[LDA] tenorite (CuO): spin moment of Cu = 0.00 μB; vs lab value: ordered moment 0.64 μB (for Cu)
[vdW-DF2] Ca2 Cu1 O3 [Immm, #71]: spin moment of Cu = 0.29 μB; vs lab value: ordered moment 0.09 μB (quasi one-dimensional corner-sharing Cu-O chain structure, single crystal, for Cu, zero-field muon spin relaxation)
[PBE] Ba2YCu3O7 [Pmmm]: spin moment of Cu = 0.00 μB
[HSEsol] green phase BaTm2CuO5 (remark: 4f moments left out): spin moment of Cu = 0.70 μB
[r²SCAN+D3] Cu3CdTi4O12 [Im-3]: spin moment of Cu = 0.64 μB
[LAK] Ba2 Cl2 Cu3 O4 [I4/mmm, #139]: spin moment of Cu = 0.69 μB; vs lab value: ordered moment 0.58 μB (for Cu, 5 K, neutron powder diffraction)
[PBE+D3] perovskite KCuF3 [I4/mcm, #140]: spin moment of Cu = 0.60 μB; vs lab value: ordered moment 0.49 μB (for Cu, neutron diffraction)
[BEEF-vdW] Cd1 Cu1 O6 Se2 [P21/c, #14]: spin moment of Cu = 0.59 μB
[MS2] paramelaconite (Cu4O3): spin moment of Cu = 0.63 μB; vs lab value: ordered moment 0.46 μB (single crystal, for Cu, single-crystal neutron diffraction)
[r²SCANh] tolbachite (CuCl2) [C2/m]: spin moment of Cu = 0.62 μB; vs lab value: ordered moment 0.5 μB (for Cu, at 2 K, by neutron diffraction, on a powder)
[revPBE+D3] CuSO4·5H2O [P-1]: spin moment of Cu = 0.70 μB
[PBEsol] Tl-2212 (Tl2Ba2CaCu2O8): spin moment of Cu = 0.00 μB
[LDA] BaHo2CuO5 [Pnma] (remark: 4f moments left out): spin moment of Cu = 0.51 μB
[revPBE] Er-211 (BaEr2CuO5) (remark: 4f moments left out): spin moment of Cu = 0.54 μB
[rev-vdW-DF2] CuAl2O4 [Fd-3m]: spin moment of Cu = 0.61 μB
[B3LYP] haydeeite (Cu3Mg(OH)6Cl2): spin moment of Cu = 0.74 μB